As2S2O9 (P21/c): calculated and measured properties

Volume
- calculated, rVV10: 13.88 Å³/atom
- calculated, r2SCAN+D3(BJ)+SOC: 13.81 Å³/atom
- calculated, r2SCAN+D3(BJ): 13.79 Å³/atom
- calculated, MACE-MPA-0+D3(BJ) (machine-learned potential): 14.56 Å³/atom
- calculated, HSE06+D3(BJ): 13.75 Å³/atom
- calculated, DFT-r2SCAN: 14.76 Å³/atom
- expt.: 14.13 Å³/atom (diffraction)